Calculated properties

GeS (P63mc)
functional: HSE06+D3
V/N: 26.2 Å³/atom
observed: GeS (Pnma): volume 20.54 Å³/atom (diffraction)

tetragonal WMgC2 (I-42d)
functional: HSE06
calculated min. direct gap: 1.26 eV
calculated density: 6.88 g/cm3
E_hull (compound itself excluded from the hull): 515 meV/atom

Sc5Zr3N8 (R-3m)
functional: r2SCAN
net spin moment: 0.00 μB per atom

trigonal Be4GeTe5 (P3m1), temperature: 300
functional: r²SCAN+rVV10
lattice contribution to the c-axis thermal conductivity at room temperature from Boltzmann transport theory at the r2SCAN level: 3.96 W m-1 K-1

orthorhombic ordered In1.875Al0.125O3 (Aea2)
functional: r2SCAN
net spin moment: 0.00 μB per atom

Li2BeSe2 (Ibam)
functional: r²SCAN+rVV10
formation energy from the elements: -1.16 eV per atom

ScV(BO3)2 (R-3)
functional: r2SCAN
formation energy from the elements: -2.95 eV per atom

trigonal ordered Mg0.2Zn0.8Te (P3m1)
functional: r²SCAN+rVV10
K0: 49 GPa

Ti3Al2O (P4132)
functional: r2SCAN
product λ⟨ω²⟩ of EPC constant and mean square phonon frequency in r2SCAN, with any SOC correction: 376 meV²
Allen-Dynes logarithmic average frequency ωln (r2SCAN, any SOC correction included): 30.7 meV

monoclinic SnTiF6 (C2)
functional: PBEsol
shear modulus G: 11 GPa
tensile modulus: 27 GPa

tetragonal CuBO2 (I-42d), temperature: 300, grain: 20
functional: Boltzmann equation in r²SCAN+U
r2SCAN+U BTE lattice thermal conductivity κ_lat at room temperature, averaged over x, y and z: 8.63 W m-1 K-1
minimum over directions of the lattice thermal conductivity κl at room temperature from Boltzmann transport using r2SCAN with a Hubbard U correction: 8.49 W m-1 K-1
ratio of κph along the most conductive direction to that along the least conductive (300 K, Boltzmann equation, r²SCAN+U): 1.05
mean fractional linewidth ⟨Γ/ω⟩ at room temperature from the r2SCAN+U phonon Boltzmann equation: 2.64 %
relative contribution of phonon coherences to the lattice thermal conductivity at room temperature (BTE, r2SCAN+U): 6.02 %
average lattice thermal conductivity at room temperature for a grain size of 20 nm (r2SCAN+U): 4.2 W m-1 K-1

trigonal Bi2SbTe3 (P-3m1)
functional: r2SCAN
formation energy from the elements: -0.17 eV per atom

trigonal TiPt5Mg3Sr3O18 (P312)
functional: r2SCAN
V/N: 13.9 Å³/atom

trigonal InZn2PSe2 (P3m1), temperature: 300
functional: Boltzmann equation in PET-MAD, on a structure that the potential relaxed and DFT didn't
MLIP-BTE fraction of phonon thermal conductivity arising from intermode tunneling at room temperature: 0.53 %
MLIP-BTE ratio of four-phonon to total scattering for heat-conducting modes at room temperature: 15.2 %
MFP below which phonons contribute 50% of κ_lat at room temperature (ML potential, BTE): 151.9 nm
lattice thermal conductivity along the a axis at room temperature from the Boltzmann transport equation with a machine learning interatomic potential: 15.91 W m-1 K-1
κph,b (300 K, MLIP + BTE): 15.91 W m-1 K-1
lattice thermal conductivity κL in the c direction at room temperature from the phonon BTE with a machine learning interatomic potential: 13.59 W m-1 K-1

triclinic MoO3 (P-1), wavelength: 355, thickness: 2000, diameter: 50, bias: 3, gap: HSE06, bands: semilocal
functional: AMSET (on r²SCAN's bands)
electron mobility in the photodiode: 44.4 cm² V⁻¹ s⁻¹
hole mobility in the photodiode: 7.3 cm² V⁻¹ s⁻¹

cubic ThSeS (F-43m)
functional: HSE06+D3
calculated energy band gap: 2.98 eV

rhombohedral MoScC2 (R-3m)
functional: r2SCAN
K0: 255 GPa

rhombohedral Ag2F (R-3m)
functional: r2SCAN
calculated density: 8.78 g/cm3
E_hull (compound itself excluded from the hull): -31 meV/atom
E_coh: 3.04 eV per atom
density of states at the Fermi level: 0.11 per eV per atom
observed: Ag2F (P-3m1): density 8.6 g/cm³ (298 K)

ZnSi4C4 (P-3m1), carriers: holes
functional: HSE06
mh* in the lightest direction (HSE06): 0.15 m_0
largest eigenvalue of the HSE06 hole effective mass tensor: 3.46 m_0
assured m*_DOS,h (HSE06): 2.31 m_0
p-type Fermi surface complexity factor calculated with the HSE06 hybrid functional: 13.0
assured hole Fermi surface complexity factor (HSE06): 13.0
smallest HSE06 direct gap between the top two valence bands near the band edge: 0.81 eV

orthorhombic Be2SrB (Cmmm)
functional: r²SCAN+rVV10
V/N: 16.1 Å³/atom

LiCa3La3Mg6Au8Te6 (P4/nmm)
functional: r2SCAN
K0: 54 GPa

cubic InRh2Sc (Fm-3m)
functional: r2SCAN
shear modulus G: 81 GPa
tensile modulus: 209 GPa

cubic Bi2O3 (Fd-3m)
functional: r²SCAN+rVV10, harmonic
r2SCAN wavenumber of the lowest Γ-point optical phonon (negative when imaginary): 37 1/cm
frequency of the top phonon branch at Γ at the r2SCAN level, ignoring LO-TO splitting: 635 1/cm
lowest r2SCAN phonon frequency at zone-boundary points q = G/2 (negative if imaginary): 34 1/cm
wavenumber of the largest imaginary mode at the r²SCAN level (written as negative, 0 if absent): 0 1/cm
upper limit of the r2SCAN phonon spectrum: 705 1/cm
avg. phonon freq. (DFT, r2SCAN): 269 1/cm

hexagonal Tc2Tm (P63/mmc)
functional: r2SCAN
calculated density: 11.32 g/cm3
density of states at the Fermi level: 1.11 per eV per atom